crystal; symmetry; case; theory; volume [Å3/atom]; measured
BeAg2GeSe4; Ama2; -; PBEsol; 22.9; -
H4Hg2N2BrCl; Pmm2; +2.4% biaxial strain in the (001) plane; PBEsol; 15.8; -
MnP-type iridium monosilicide; -; +1.5% (001) biaxial strain; PBEsol; 14.3; unstrained IrSi (Pnma): volume 13.99 Å³/atom (diffraction)
ordered Hf0.5Ti0.5S1.5Se0.5; Pm; +0.5% (100) biaxial strain; r2SCAN+D3(BJ); 21.5; -
ordered Ba1.5Ca0.5Ag2SeTeF2; I4mm; +2.4% (001) biaxial strain; SCAN+rVV10; 22.5; -
LuBi (lutetium monobismuthide); Pm-3m; -; SCAN; 26.9; -
ordered W0.5Mo0.5Se2; Pm; -; r2SCAN+D3(BJ); 20.5; -
Cr3Si-type Mo3Pt; -; -; r2SCAN+rVV10; 15.4; volume 15.50 Å³/atom (diffraction)